DFT results

BaPbSr2Hf4O12 [P4/mmm, #123] by SCAN (remark: doubtful: it includes the strain energy of another functional's geometry) → energy of mixing from BaSrHf2O6 and PbSrHf2O6 in the P4/mmm structure -0.297 meV/atom
4H-ZnS, (10-10) surface, 6.7 Å film by r2SCAN → ionization energy 6.2 eV; vs experimental value: ZnS (phase not stated): ionisation energy = 7.6 eV
Lu3ScOs8 [P3m1, #156] by PET-OMat-S (machine-learned potential) → transverse speed of sound in a polycrystal 1.888 km/s, elastic Debye temperature 244.6 K
ordered Mg0.5Zn0.5O [P3m1, #156], neutral Mg-site vacancy (V_{Mg}), under -4.5% of biaxial strain in the (0001) plane, 36-atom cell, from the pure elements by MACE-MPA-0 (machine-learned potential) → defect formation energy 6.5 eV
WP [I41md, #109], (100) surface, 8.0 Å film by WC → work function 4.9 eV
ordered MoS0.25Se0.75Te [P3m1, #156], neutral Mo antisite on the Se site (Mo_{Se}) (site 3 of 3), 48-atom cell by r2SCAN+rVV10 → mean outward shift of the defect site's first shell of neighbours -0.034 Å, largest shift of a host atom 0.088 Å
HfSnSe3S [P1] by MACE-MPA-0 (machine-learned potential) (remark: doubtful: it relaxed to a cell whose proportions differ from the given one's by over 8%) → energy of formation -0.7 eV/atom
3R-WS2 by LDA → hole mass (harmonic mean over directions) 0.576 m_e; vs experimental value: WS2 (single layer, P63/mmc): hole mass = 0.4 m_e (monolayer, film, 110 K, ARPES)
ordered Ba0.5Sr0.5Cl2 [P4/mmm, #123], (101) surface, 16.3 Å film by r2SCAN → ionization energy 7.4 eV
ordered In0.5Ga0.5N [R3m, #160], (11-20) surface, 10.2 Å film by PBE → electron affinity 4.6 eV
ordered Zr0.5Ti0.5N [P4/mmm, #123], (110) surface, 4.4 Å film by BLYP (remark: doubtful: it includes the strain energy of another functional's geometry) → surface energy 0.9 J/m2
CdIn2Se4 [I-42m], (101) surface, 5.3 Å film by HSE06@PBE → electron affinity 4.3 eV